formula	space group	system	method	remark	result	measured
Ga2PSb	R3m	-	DFT-PBE	-	mass density 4.795 g/cm³; average nearest-neighbor distance ⟨d_NN⟩ 2.465 Å; length of lattice vector a 4.146 Å; lattice parameter c 20.39 Å; ⟨d⟩ from the Ga site to its 4 NNs 2.545 Å	-
NaLaZr2O6	P4/mmm	-	DFT-PBE	-	V/N 14.1 A^3/atom	-
Nb4BPTe2	P-3m1	+0.75% biaxial strain in the (0001) plane	DFT-PBE	-	V/N 18.2 A^3/atom	-
ordered Hf0.75Zr0.25O2	Amm2, No. 38	-	GLLB-SC	doubtful	hole effective mass m_h* harmonically averaged over directions 1.200 m0	-
In2GaAl3S9	-	nanosheet	DFT-PBEsol	doubtful	ionization energy 7.14 eV	-
Rb2GeSe3	C2/m	-	DFT-PBEsol	-	V/N 33.7 A^3/atom	volume = 33.99 Å³/atom (diffraction)
Ga4Al2P3As3	Pm	-	DFT-PBEsol	doubtful	ε_∞ (isotropic average) 10.88; directionally averaged long-wavelength refractive index 3.298	-
CaScFe4	F-43m, No. 216	-	DFT-PBEsol	-	mass density 5.995 g/cm³; average nearest-neighbor distance ⟨d_NN⟩ 2.609 Å; length of lattice vector a 6.991 Å; ⟨d⟩ from the Sc site to its 16 NNs 2.930 Å	-
ordered Nb0.25Ta0.75	P2/m, No. 10	with the lattice vectors of NbMo3	DFT-PBEsol	-	average nearest-neighbor distance ⟨d_NN⟩ 2.726 Å; ⟨d⟩ from the Ta site to its 8 NNs 2.740 Å	-
gamma-magnesium orthosilicate	-	-	DFT-PBEsol	-	frequency of the lowest Γ-point optical mode (negative values denote imaginary frequencies) 201.7 cm^-1; ε_∞ (isotropic average) 3.059; directionally averaged long-wavelength refractive index 1.749; birefringence (n_e − n_o) 0.000	Mg2SiO4 (forsterite): refractive index = 1.67 (at 589 nm, single value for birefringent crystal); Mg2SiO4 (forsterite, Pnma): size of the birefringence = 0.035 (at 589 nm, gamma minus alpha)
ZrSi2NbN4	Cmmm, No. 65	-	PET-MAD-S 1.6 (machine-learned potential)	-	ΔH_f -0.49 eV/atom	-
bismuth manganite	P4mm, No. 99	-	DFT-PBEsol	-	N(E) within ~0.2 eV of E_F 0.202 states/eV per atom; electron spin polarization in an energy window around E_F 27.61 %; maximum atom-resolved spin moment 3.490 Bohr magnetons	BiMnO3 (monoclinic perovskite, C2): ordered moment = 3.2 μB (for Mn, 20 K, neutron powder diffraction)
WSSe	P3m1	-	SevenNet-0+D3(BJ) (machine-learned potential)	-	V/N 18.7 A^3/atom	-
ordered Si0.5Ge0.5	P3m1, No. 156	pressure: 2 GPa	DFT-PBE	-	hole effective mass m_h* harmonically averaged over directions 0.140 m0	-
CoAg	R-3m	at 3 GPa	DFT-PBE	-	length of lattice vector a 2.698 Å; lattice parameter c 13.55 Å; mass density 9.725 g/cm³; average nearest-neighbor distance ⟨d_NN⟩ 2.698 Å; shortest center-to-vertex distance in the Ag coordination polyhedron 2.698 Å; longest Ag–X distance (X = first-shell neighbor) 2.744 Å	-
CoZrN2Cl	F222, No. 22	+2.4% biaxial strain parallel to (001)	MACE-MPA-0 (machine-learned potential)	doubtful	V/N 15.0 A^3/atom	-
Ca2ZrTiO6	I4/m	-	DFT-r2SCAN	doubtful: it includes the strain energy of another functional's geometry	ΔH_f -3.51 eV/atom	-
L12 Au3Ni	-	pressure: 4 GPa	DFT-PBEsol	-	frequency of the lowest Γ-point optical mode (negative values denote imaginary frequencies) 96.89 cm^-1	-
Pb2SeTe	Pmn21	-	DFT-r2SCAN	-	effective mass of electrons 0.16 m0	-
SrIn2Se4	Cccm, No. 66	-	HSE06@PBE	-	computed smallest direct gap 2.614 eV	-
ordered Ba0.5Sr0.5RuO3	P4/mmm, No. 123	-	DFT-r2SCAN	-	ΔH_f -2.06 eV/atom	-
SnSi2	P6/mmm, No. 191	-	DFT-PBEsol	-	mass density 5.013 g/cm³; average nearest-neighbor distance ⟨d_NN⟩ 2.651 Å; length of lattice vector a 4.223 Å; lattice parameter c 3.751 Å; closest interatomic contact involving tin 3.076 Å	-
RuSbAs	Pmn21, No. 31	-1% biaxial strain parallel to (010)	PET-OMat-S (machine-learned potential)	-	V/N 19.2 A^3/atom	-
NiAl7	I4/mmm, No. 139	+2.4% biaxial strain parallel to (001)	PET-OMAD-S (machine-learned potential)	without LO-TO splitting	top zone-centre optical mode 348 cm^-1	-